Simulation summary

We ran r²SCAN+U and HSE06 on monoclinic MnCaP4O12 (C2/c) and found that its highest infrared-active longitudinal optical mode frequency is 1349 cm^-1.
When hole-type charge carriers in monoclinic calcium niobium fluoride (CaNbF7) (P21/m) is calculated with r²SCAN + SOC, the 300 K Seebeck coefficient when doped to 1e+18 carriers per cubic centimeter is 705 μV/K, the 300 K Seebeck coefficient when doped to 1e+19 carriers per cubic centimeter is 507 μV/K, the 300 K Seebeck coefficient when doped to 1e+20 carriers per cubic centimeter is 311 μV/K and the 300 K Seebeck coefficient when doped to 1e+21 carriers per cubic centimeter is 132 μV/K.
We ran r²SCAN + SOC on holes in Cu2InAlSe4 (I-42m) (remark: The undoped crystal's own electrons and holes change the coefficient by 10 μV/K or more up to 10¹⁹ per cm³ at 600 K and up to 10¹⁹ at 900 K, and the second set's often at heavier doping and lower temperature too. Those values, of which some even have their sign reversed, hang on the gap, and on giving electrons and holes the same relaxation time. r2SCAN usually makes a gap too narrow. HSE06 gives these bands a gap of 1.14 eV) and found that its 900 K Seebeck coefficient when doped to 1e+18 carriers per cubic centimeter is -134 μV/K, its 900 K Seebeck coefficient when doped to 1e+19 carriers per cubic centimeter is 209 μV/K, its 900 K Seebeck coefficient when doped to 1e+20 carriers per cubic centimeter is 348 μV/K and its 900 K Seebeck coefficient when doped to 1e+21 carriers per cubic centimeter is 178 μV/K.
When LaCoAl4 (Pmma) is calculated with HSE06 + SOC, the intrinsic carrier concentration at 300 K is 3.8e+20 cm^-3, the intrinsic carrier concentration at 600 K is 4.5e+20 cm^-3 and the intrinsic carrier concentration at 900 K is 5.7e+20 cm^-3.
We ran DFT-HSE06 on Si 2p3/2 core electrons in X1-lanthanum monosilicate and found that its EB measured from E_VBM is 98.02 eV.
We ran DFT-r2SCAN on rhombohedral lead tin telluride (PbSnTe2) (R3m) (remark: signs depend on the cell's orientation) and found that its SHG coefficient d33 is 756 pm/V, its SHG coefficient d31 is 102 pm/V and its SHG coefficient d22 is -80.2 pm/V.
We ran DFT-r2SCAN on chalcopyrite SnBeN2 (for T = 300 K) and found that its κph is 26 W m⁻¹ K⁻¹, its isotope-pure lattice thermal conductivity (LTC) is 29 W m⁻¹ K⁻¹, its lattice thermal conductivity at a grain size of 100 nm is 12 W m⁻¹ K⁻¹, its thermal diffusivity α (lattice only) is 11 mm²/s, its volumetric heat capacity at constant volume is 2.46 MJ/(m³ K) and its anharmonic phonon linewidth as a percentage of phonon frequency (weighted by heat capacity) is 0.49.
When cubic ytterbium lead oxide (Yb3PbO) (Pm-3m) is calculated with r²SCAN + SOC (remark: The undoped crystal's own electrons and holes change the coefficient by 10 μV/K or more up to 10²¹ per cm³ at 300 K, up to 10²¹ at 600 K and up to 10²¹ at 900 K, and the second set's often at heavier doping and lower temperature too. Those values, of which some even have their sign reversed, hang on the overlap, and on giving electrons and holes the same relaxation time. r2SCAN can close a real gap; The holes are so heavy that they may hop rather than move in bands, which the calculation assumes), the σ/τ at zero doping and T = 300 K is 23 ×10¹⁸ per Ω m s, the σ/τ at zero doping and T = 600 K is 46 ×10¹⁸ per Ω m s and the σ/τ at zero doping and T = 900 K is 75 ×10¹⁸ per Ω m s.
When orthorhombic InAuGeS3 (Cmcm) is calculated with HSE06 + SOC, the intrinsic carrier concentration at 600 K is 2.2e+14 cm^-3 and the intrinsic carrier concentration at 900 K is 2.5e+16 cm^-3.
When hole-type charge carriers in tetragonal K2LiN3H6 (P42/m) is calculated with r²SCAN + SOC (remark: The holes are so heavy that they may hop rather than move in bands, which the calculation assumes), the 300 K Seebeck coefficient when doped to 1e+18 carriers per cubic centimeter is 770 μV/K, the 300 K Seebeck coefficient when doped to 1e+19 carriers per cubic centimeter is 572 μV/K, the 300 K Seebeck coefficient when doped to 1e+20 carriers per cubic centimeter is 373 μV/K and the 300 K Seebeck coefficient when doped to 1e+21 carriers per cubic centimeter is 175 μV/K.
Measurements on NaIO2F2 (Cmcm) find a formation enthalpy of -848.7 kJ/mol (298 K, solution calorimetry). When orthorhombic NaIO2F2 (Cmcm) is calculated with DFT-r2SCAN, the energy above the convex hull is 0.0 meV atom⁻¹, the E_coh per atom is 3.13 eV atom⁻¹, the theoretical density is 3.92 g/cc and the DFT+SOC formation energy is -1.495 eV atom⁻¹.
When CmTeCl (P4/nmm) (at 600 K) is calculated with r²SCAN+rVV10, the median mean free path Λ of thermal energy carriers is 4.6 nm, the median velocity of the phonons responsible for heat conduction is 2.0 km/s and the median phonon lifetime (heat-carrying modes) is 2.9 ps.